Calculated properties

When Bi3SbSeTe5 (Pm) is calculated with r2SCAN+D3(BJ), the volume is 33.5 A^3/atom.
When CaNiSi2 (Cmmm) is calculated with DFT (r2SCAN), the volume is 16.7 A^3/atom.
We ran DFT (r2SCAN) on Cu4Cd2HfSnS8 (Amm2) (+1.6% uniaxial strain along [100]) and found that its volume is 21.2 A^3/atom.
In experiments on unstrained MgTi2O5 (Cmcm), the volume is 11.37 Å³/atom (diffraction). We ran GFN1-xTB (tight binding) on karrooite (magnesium dititanate) (Cmcm) (+1.6% biaxial strain in the (010) plane) and found that its volume is 10.1 A^3/atom.